Computed values

## Zr2BiLiSe6 in Pmm2
DFT (PBEsol) results
harmonic mean of the directional hole effective masses: 0.645 m_e

## zinc-blende aluminum arsenide in F-43m, -1.5% (001) biaxial strain
DFT (PBE) results
E_strain: 3.708 meV atom⁻¹
direction-averaged in-plane stress σ_ip (positive for tension): -1.681 GPa

## stishovite (SiO2) in P42/mnm
HSE06@PBE results
calculated minimum direct band gap: 7.158 eV
measured: optical gap 8.75 eV (single crystal, 290 K, optical absorption threshold)

## HZO (HfZrO4) in P-4m2, uniaxially strained by -3% along [001]
DFT (PBEsol) results
average strain perpendicular to the loading direction: 0.358 %

## FePt3 in C2/m
SevenNet-0 (machine-learned potential) results
atomic volume: 14.6 A^3/atom
measured: FePt3 (Pm-3m): volume 14.42 Å³/atom (diffraction)

## LiNa3S4 in P3m1, -1% (0001) biaxial strain
DFT (PBEsol) results
atomic volume: 20.0 A^3/atom

## Ta2ZrB3 in P-3m1
DFT (PBE) results
density of states within about 0.2 eV of the Fermi energy: 0.260 states/eV per atom

## Co6Ti2Ta in C222
DFT (r2SCAN) results
formation enthalpy: -0.05 eV/atom

## Al2AsSb in R3m
DFT (PBE) results
electron band mass: 0.09 m_e

## zirconium diselenide (ZrSe2) in P63/mmc
SevenNet-0 (machine-learned potential) results
remark: doubtful: it includes the strain energy of another functional's geometry
formation enthalpy: -1.26 eV/atom

## Ba8As4OH2 in I4/mmm, uniaxial strain ∥ [001]: +1%, transverse dimensions constant
SevenNet-0 (machine-learned potential) results
E_strain: 0.592 meV atom⁻¹
axial stress under uniaxial loading (tensile positive): 0.585 GPa

## AlV3C2 in P63/mmc
MACE-MPA-0 (machine-learned potential) results
min. optical phonon freq. at Γ (imag. as negative): 80.14 cm-1

## Pb3ZrTi2O9 in Pmm2, +2% biaxial strain in the (100) plane
DFT (r2SCAN) results
E_strain: 4.985 meV atom⁻¹
direction-averaged in-plane stress σ_ip (positive for tension): 3.038 GPa

## OsC2 in Pmmn
SCAN results
calculated band gap E_g: 0.00 eV

## HfWSi in P3m1
DFT (PBEsol) results
atomic volume: 17.4 A^3/atom

## VMoSe3S in P3m1, at 2 GPa
PBE+D3(BJ) results
calculated band gap E_g: 0.00 eV

## Cr2NiZn in P4/mmm
DFT (r2SCAN) results
remark: not the ground state
density of states within about 0.2 eV of the Fermi energy: 1.047 states/eV per atom
average band velocity magnitude at E_F: 2.629 10⁵ m/s
spin polarization around the Fermi energy: 50.64 %
largest local magnetic moment (spin contribution): 3.184 μB

## Ga5P3Sb2 in R3m
PET-OMat-S (machine-learned potential) results
remark: without LO-TO splitting
highest optical phonon frequency at Γ: 344 cm-1

## Ba2NCl in R-3m
DFT-LDA results
atomic volume: 25.9 A^3/atom

## HgMgCl2Br2 in Cm
PET-OMat-S+D3(BJ) (machine-learned potential) results
Voigt–Reuss–Hill shear modulus: 8.17 GPa
Young's modulus E in the Hill approximation: 21.54 GPa

## WGeSi in I4mm, uniaxially strained by -1.2% along [110]
DFT (PBE) results
atomic volume: 14.4 A^3/atom

## GeCuPF in P4/mmm
DFT (r2SCAN) results
atomic volume: 14.6 A^3/atom

## AlGa2LuO6 in R3
MACE-MPA-0 (machine-learned potential) results
K_0: 184 GPa

## NbBiBa2O6 in Fm-3m
DFT-LDA results
atomic volume: 15.4 A^3/atom